Computed values

* niningerite (magnesium sulphide): r²SCAN bulk elastic modulus 80 GPa [experimental value: bulk modulus 78.9 GPa (powder, high-pressure equation of state)]
* tetragonal BaCoS$_2$: r²SCAN+rVV10 ΔE$_f$ -1.42 eV/atom